Calculated properties

| Formula | Space group | System | Functional | Remark | Result | experiment |
|---|---|---|---|---|---|---|
| tetragonal Ru3WTa4 | I4/mmm | neutral vacancy on the ruthenium sublattice (VRu) (14-fold site), 32-atom cell | r2SCAN meta-GGA | - | mean outward relaxation of the nearest neighbours around the defect -0.036 Å; largest displacement magnitude among host-lattice atoms 0.066 Å | - |
| rhombohedral AlAgS2 | R-3m | (11-20) slab, 12.3 Å film | PET-OMat-S+D3(BJ) (machine-learned potential) | - | surface formation energy 0.71 J/m^2 | - |
| rhombohedral Pd6Ba2GeAs | R-3m | neutral arsenic-on-palladium antisite defect (AsPd), 30-atom cell | DFT (PBEsol) | - | mean outward relaxation of the nearest neighbours around the defect 0.034 Å; largest displacement magnitude among host-lattice atoms 0.230 Å | - |
| triclinic Mo2Cu3O9 | P-1 | - | PBE0 | - | calculated maximum bandgap in the neighbourhood of the Fermi energy 3.967 eV; calculated gap between the highest occupied and lowest unoccupied levels 3.967 eV; largest local spin magnetic moment μ_spin 0.746 μB | Mo2Cu3O9 (monoclinic P2_1/m, P21/m): ordered moment 0.5 μB (for Cu, 1.6 K, neutron powder diffraction) |
| orthorhombic CoScH3 | Cmcm | neutral hydrogen self-interstitial (H_i), 40-atom cell, from the pure elements | DFT-LDA | doubtful: it includes the strain energy of another functional's geometry | defect formation energy -0.29 eV | - |
| monoclinic ordered ScTe0.75S2.25 | Cm | - | OFR2 | - | N(E) within ~0.4 eV of E_F 0.194 states/eV per atom | - |
| tetragonal Zn2CuTi3 | P4/mmm | (110) slab, 7.8 Å film | r2SCAN+D3(BJ) | - | surface formation energy 2.25 J/m^2 | - |
| orthorhombic Pd3MnLa2Sb4 | C222 | lead substituting for antimony (PbSb) (site 2 of 3), 1 in 12 | r2SCAN meta-GGA | not the ground state | N(E) within ~0.4 eV of E_F 0.382 states/eV per atom; spin polarization near the Fermi level -7.38 %; net spin magnetization integrated over the cell 13.61 μB; largest local spin magnetic moment μ_spin 4.202 μB | - |
| monoclinic PbSnPd6Mg4 | C2/m | - | rev-vdW-DF2 | doubtful: it includes the strain energy of another functional's geometry | ΔH_mix relative to Mg2Pd3Sn (P-3m1) and Mg2Pd3Pb (P-3m1) -0.036 meV/atom | - |
| monoclinic TaCs2Br2I4 | C2/m | (110) slab, 19.3 Å film | HSE06 hybrid DFT | - | work function φ 3.86 eV | - |
| hexagonal Au5Ta | P-62m | (10-10) slab, 4.3 Å film | DFT (PBEsol) | - | work function φ 5.30 eV | - |
| Pb4SnS4Se | Cm | (010) surface, 4.2 Å film | HSE06 hybrid DFT | - | surface formation energy 0.13 J/m^2 | - |
| cotunnite HfO2 | - | (010) slab, 6.6 Å film | HISS+SOC | doubtful: it includes the strain energy of another functional's geometry | surface formation energy 0.88 J/m^2 | - |
| rhombohedral AgSCO3F3 | R-3 | free-standing 2D crystal, 2 layers | rev-vdW-DF2 | - | cleaving energy 0.10 J/m^2 | - |
| orthorhombic AgBF4 | Cmcm | chlorine substituting for fluorine (ClF) (site 1 of 2), 1 in 24 | r2SCAN meta-GGA | - | a-axis lattice constant 6.983 Å; b 6.446 Å; c-axis length 7.247 Å; mean separation between the doped site and its nearest neighbour (NN) 1.908 Å; ΔV_atom/V_atom 2.502 % | - |
| monoclinic NiCoW | C2 | - | r2SCAN+rVV10 | - | calculated band-gap energy 0.00 eV | - |
| Y8Ge5Te | I-4 | - | r2SCAN meta-GGA | - | N(E) within ~0.4 eV of E_F 0.665 states/eV per atom | - |
| cubic AgCo4Ta | F-43m | neutral vacancy on the silver sublattice (VAg), 24-atom cell, from the pure elements | r2SCAN meta-GGA | - | defect formation energy 1.68 eV | - |
| Mg2SeTe | P3m1 | - | PET-MAD-S 1.6 (machine-learned potential) | - | G_VRH 13.04 GPa; Young's modulus (Voigt–Reuss–Hill average) 35.32 GPa; elastic tensor component C11 60.58 GPa; elastic tensor component C12 32.67 GPa; elastic tensor component C13 27.85 GPa; elastic tensor component C33 67.50 GPa | - |
| rhombohedral Au4Y2MgCa | R-3m | cadmium substituting for calcium (CdCa), 1 in 4 | N12 | - | N(E) within ~0.4 eV of E_F 0.558 states/eV per atom | - |
| ScSH | P-6m2 | (11-20) surface, 3.5 Å film | r2SCAN+D3(BJ)-ATM | - | surface formation energy 0.99 J/m^2 | - |
| rhombohedral ZnSc4MgO8 | R3m | neutral vacancy on the oxygen sublattice (VO) (next to 3 Sc and 1 Zn), 28-atom cell | HSE06 hybrid DFT | - | mean outward relaxation of the nearest neighbours around the defect -0.056 Å; largest displacement magnitude among host-lattice atoms 0.326 Å | - |
| H4MnPO5F | P-1 | neutral H vacancy (site 3 of 4), 24-atom cell, from the pure elements | rVV10 | - | defect formation energy 1.07 eV | - |
| orthorhombic Ta5Si3 | Fmmm | cobalt substituting for silicon (CoSi) (site 1 of 3), 1 in 12 | HSE12s | - | N(E) within ~0.4 eV of E_F 0.262 states/eV per atom | - |
| monoclinic VAlO4 | P2/c | neutral lithium in an interstitial position (Li_i), 24-atom cell, from the pure elements | r2SCAN meta-GGA | - | defect formation energy -1.85 eV | - |
| monoclinic W5NbCN5 | Pm | - | PET-MAD-S 1.6 (machine-learned potential) | - | bulk elastic modulus 309 GPa | - |
| rhombohedral Sn12CuAu6 | R-3 | (10-11) slab, 7.7 Å film | SevenNet-l3i5 (machine-learned potential) | - | surface formation energy 0.34 J/m^2 | - |
| triclinic Al4W | P1 | - | TPSS | - | N(E) within ~0.4 eV of E_F 0.330 states/eV per atom | - |
| tetragonal SnZn2SiAs4 | I-42m | (100) slab, 5.7 Å film | r2SCAN meta-GGA | - | surface formation energy 0.77 J/m^2 | - |
| inverse Heusler CoMn2Ge | - | nickel substituting for germanium (NiGe), 1 in 8 | r2SCAN meta-GGA | - | net spin magnetization integrated over the cell 68.03 μB; largest local spin magnetic moment μ_spin 3.679 μB | - |
| rhombohedral ZrS2 | R-3m | free-standing 2D crystal, 1 layer | DFT-LDA | - | ionization potential 6.55 eV | ZrS2 (P-3m1): ionisation energy 6.9 eV (single crystal, (001) face, photoemission threshold) |
| tetragonal RhSrGe2Si | I4mm | - | HSE06 hybrid DFT | - | N(E) within ~0.4 eV of E_F 0.309 states/eV per atom | - |